{"compound": "CuNiO4", "system": "free-standing 2D crystal, both in-plane lattice constants changed by +1%", "method": "DFT (r2SCAN)", "average DOS within approximately ±0.2 eV of the Fermi level [states/eV per atom]": 0.225, "spin polarization near EF [%]": 93.61, "largest local spin magnetic moment μ_spin [Bohr magnetons]": 0.401, "total energy per atom referenced to zero strain [meV/atom]": 2.200, "mean normal membrane stress (tension positive) [N/m]": 1.591}
{"compound": "Pt2Pd2GeSi", "space_group": "Cm", "method": "r²SCAN+SOC", "remark": "doubtful: it includes the strain energy of another functional's geometry", "formation energy [eV per atom]": -0.5}
{"compound": "HgPbSe2", "space_group": "P4/mmm", "method": "PET-MAD-S 1.6 (machine-learned potential)", "Voigt–Reuss–Hill shear modulus [GPa]": 23.89, "Young's modulus (Voigt–Reuss–Hill average) [GPa]": 62.24, "c11 [GPa]": 84.25, "c12 [GPa]": 45.61, "c13 [GPa]": 29.41, "c33 [GPa]": 94.97}
{"compound": "Cr2F5", "space_group": "C2/c", "system": "uniaxial [010] strain of -1.5%", "method": "DFT (PBE)", "volume per atom [Å³ per atom]": 13, "lab value": "unstrained Cr2F5 (C2/c): volume = 12.87 Å³/atom (diffraction)"}